Computed values

Ti2FeIr2PdTl2 (P-4m2) by TM → volume 15.6 Å³/atom
SnSTe (P2/m) by LDA → volume 26.3 Å³/atom
ZnHg2S2Se (Cmc21) by PET-OMat-S (machine-learned potential) → volume 25.7 Å³/atom
Sn3S5Se (R3) by rev-vdW-DF2 → volume 23.6 Å³/atom
Ca3Ta2O3S4 (P63) by r2SCAN → volume 18.6 Å³/atom
Zn5HgSe3Te3 (P3m1) by r2SCAN → volume 26.7 Å³/atom
Rb2VBr5 (I4mm), -1.6% uniaxial strain along [001] by PBEsol → volume 34.8 Å³/atom
Pt4NiCu5 (C2/m) by SevenNet-l3i5 (machine-learned potential) → volume 13.3 Å³/atom
AgSn (Pm-3m) by LDA → volume 20.8 Å³/atom
Sc4SiPS2 (F222) by PBEsol → volume 18.0 Å³/atom
CdTa2O6 (C2/m) by r2SCAN → volume 13.4 Å³/atom
La6GdSe8 (Fm-3m), ε_biax = -3.6% in the (001) plane by PET-OMat-S (machine-learned potential) → volume 28.1 Å³/atom
B20 CrGe (P213) by r2SCAN (remark: doubtful) → volume 13.9 Å³/atom
Mg3In2Sn3 (Immm) by r2SCAN → volume 24.0 Å³/atom
rock-salt TaC (Fm-3m), ε_biax = -3.6% in the (111) plane by LAK → volume 10.8 Å³/atom; vs experiment: unstrained TaC (Fm-3m): volume 11.04 Å³/atom (diffraction)
Hf3Mn2Pd (P4/mmm) by r2SCAN → volume 16.3 Å³/atom
Mn2O3 (R-3), ε_biax = -2% in the (0001) plane by PBEsol → volume 9.4 Å³/atom; vs experiment: unstrained Mn2O3 (R-3): volume 9.87 Å³/atom (diffraction)
Cr2ZrS4 (C2/m), ferromagnetic by r2SCAN → volume 18.6 Å³/atom
Ti2V3Rh (R-3m) by SevenNet-0 (machine-learned potential) → volume 15.1 Å³/atom
Ta4Mo3W (P4/mmm) by r2SCAN → volume 16.7 Å³/atom
C5H9NO3S (P1) by rVV10 → volume 9.1 Å³/atom; vs experiment: volume 9.70 Å³/atom (298 K, diffraction)
BeMn3Te4 (P-4m2), uniaxial strain ε = +0.75% along [110] by PBEsol → volume 27.5 Å³/atom
Co7NiGe4 (C2/m) by PBEsol → volume 11.1 Å³/atom
Ti8FeCo3In4 (P1), under an applied pressure of 12 GPa by HSE06 → volume 15.3 Å³/atom